Simulation summary

Q: What does r2SCAN+rVV10 give for rhombohedral ZnGaON in R3m, rhombohedral?
A: The net magnetic moment μ is 0.00 μB per atom.

Task: estimate the r2SCAN, against HSE06's band edges result for Ca-site Na (NaCa) in orthorhombic strontium calcium cadmium sulfide (SrCa2CdS4) in Cmmm, orthorhombic.
Answer: donor ionization energy 3.31 eV, acceptor level above the VBM 0.33 eV and depth of the defect's deepest level from the nearer band edge 0.33 eV

Task: estimate the r2SCAN result for Mg2AsBr in I-42d.
Answer: net magnetic moment μ 0.00 μB per atom

Task: estimate the r2SCAN+U+rVV10 result for tetragonal CrOF3(120) in P41, tetragonal.
Answer: γ_surf 0.35 J/m²

Task: estimate the r2SCAN result for monoclinic Ni4Si3B in Pm, monoclinic.
Answer: volume per atom 11.0 Å3/atom

Task: estimate the r2SCAN result for orthorhombic Pb12Ti11RuO35F in Fmm2, orthorhombic (remark: the magnetic order is undecided).
Answer: maximum on-site magnetic moment 0.58 Bohr magnetons, Js 0.01 T and energy advantage of parallel spin alignment over the best alternative arrangement 0.0 meV per magnetic atom

Q: What does r2SCAN give for orthorhombic intermetallic Ti2AgGa2Al3 in Pmmm, orthorhombic?
A: The net magnetic moment μ is 0.00 μB per atom.

Q: What does r2SCAN give for rhombohedral titanium lead carbide (Ti4PbC3) in R-3m, rhombohedral?
A: The volume per atom is 12.8 Å3/atom.

Task: estimate the r2SCAN+U result for triclinic Mn2AuInTe2O12 in P-1, triclinic.
Answer: bulk modulus 76 GPa

In experiments on Ag2ZnGeS4 (tetragonal, I-42m), the band gap is 2.5 eV.
Q: What does HSE06 give for kesterite Ag2ZnGeS4?
A: The calculated Eg^dir is 2.16 eV and the calculated energy gap including spin-orbit interaction is 2.15 eV.

Q: What does r2SCAN+D4 give for orthorhombic Bi2OS2 in Pnma, orthorhombic?
A: The D_calc is 6.96 g cm⁻³ and the energy relative to competing phases is 96 meV per atom.

Task: estimate the r2SCAN result for CsSc9Ir8Pt4Al5Te2 in P3m1.
Answer: D_calc 9.80 g cm⁻³, energy relative to competing phases 77 meV per atom, cohesive energy per atom 5.93 eV atom⁻¹ and density of states at the Fermi energy 0.18 per eV per atom

Q: What does r2SCAN+D4 give for rhombohedral Zr3C2Bi2 in R-3m, rhombohedral?
A: The exfoliation energy normalised by in-plane area is 19.6 meV Å⁻² and the exfoliation energy without dispersion correction is 6.2 meV Å⁻².

Task: estimate the r2SCAN result for orthorhombic MgSiN2.
Answer: optical dielectric constant calculated with r2SCAN 4.07

Q: What does the study of adsorption in HSE06 (starting from r2SCAN's structures) give for tetragonal Sc4GeP2Se(001) in P4/mmm, tetragonal?
A: The hybrid-DFT (HSE06) adsorption energy for *H is 0.05 eV.

Q: What does r2SCAN give for a neutral vacant N site (VN) in trigonal lithium gadolinium uranium nitride (Li6Gd2UN6) in P-31m, trigonal?
A: The change in total supercell magnetisation on introducing a vacancy is 1 Bohr magnetons.

Task: estimate the PBEsol result for a (130)-oriented surface of orthorhombic lanthanum actinium sulfide (La2AcS4) in Cmcm, orthorhombic.
Answer: γ_surf 0.64 J/m²

Task: estimate the a learned potential, on slabs that it relaxed and DFT didn't result for orthorhombic palladium selenide (Pd22Se3) in C222, orthorhombic.
Answer: mean surface energy γ of the equilibrium morphology (slabs relaxed by ML force field, not by DFT) 0.87 J/m², Wulff area fraction of the main facet family from slabs relaxed with a machine-learning potential but not with DFT 61 %, equilibrium morphology flatness from MLFF-optimised slabs without DFT re-optimisation 3.51, Wulff shape elongation (MLIP-relaxed slabs, no DFT relaxation) 1 and ECS sphericity from MLFF-relaxed slabs without DFT relaxation 0.72

Q: What does HSEsol give for Mg31PoTe24S8 in Cm?
A: The volume per atom is 30.3 Å3/atom.

Q: What does r2SCAN+rVV10 give for orthorhombic Hg2CdSe2S(100) in Cmc21, orthorhombic?
A: The electron affinity (semilocal DFT) is 5.53 eV and the E_vac − E_VBM (semilocal DFT) is 5.65 eV.

When KSbS2 (C2/c) is measured, the band gap is 1.67 eV (polycrystal, 300 K, database entry flagged as not calculated) and the density is 3.19 g/cm³ (direct density measurement).
Q: What does HSE06 give for monoclinic KSbS2 in C2/c, monoclinic?
A: The calculated Eg^dir is 2.37 eV, the calculated energy gap including spin-orbit interaction is 2.27 eV, the D_calc is 3.07 g cm⁻³ and the energy relative to competing phases is -37 meV per atom.

Task: estimate the r2SCAN+U result for triclinic La7BiNi8O16(O2)8 in P1, triclinic.
Answer: maximum on-site magnetic moment 0.93 Bohr magnetons, Js 0.00 T and energy advantage of parallel spin alignment over the best alternative arrangement -5 meV per magnetic atom

Q: What does r2SCAN give for the (1-12) surface of Sc7O6N2 in P-1?
A: The γ_surf is 1.26 J/m².

Q: What does r2SCAN+U give for triclinic nickel rhodium oxide (Ni17Rh2O20) in P-1, triclinic?
A: The shear elastic modulus is 99 GPa and the Young's modulus (Y) is 256 GPa.

Task: estimate the r2SCAN result for monoclinic NaSr2Si2PN6 in P21/c, monoclinic.
Answer: enthalpy of formation -1.15 eV atom⁻¹

Task: estimate the r2SCAN result for monoclinic La4CuGaAs2F2 in C2/m, monoclinic.
Answer: net magnetic moment μ 0.00 μB per atom

Q: What does r2SCAN give for orthorhombic CrO(PO4) in Pnma, orthorhombic?
A: The shear elastic modulus is 33 GPa and the Young's modulus (Y) is 77 GPa.

Task: estimate the r2SCAN+rVV10 result for hexagonal ordered GeTe0.5Se0.5 in P63mc, hexagonal.
Answer: net magnetic moment μ 0.00 μB per atom

Q: What does r2SCAN+rVV10 give for orthorhombic yttrium rhodium oxide (YRhO3) in Cmcm, orthorhombic?
A: The volume per atom is 11.1 Å3/atom.

Task: estimate the r2SCAN result for a (102)-oriented surface of tetragonal palladium sulfide (Pd4S) in P-421c, tetragonal.
Answer: vacuum work function 4.98 eV

Q: What does r2SCAN give for CaPbSb2O7 in Imma?
A: The D_calc is 6.86 g cm⁻³, the energy relative to competing phases is 57 meV per atom, the cohesive energy per atom is 4.59 eV atom⁻¹ and the density of states at the Fermi energy is 0.10 per eV per atom.

Q: What does r2SCAN give for the (010) surface of HfZnGaAl in Pmmm?
A: The γ_surf is 1.57 J/m².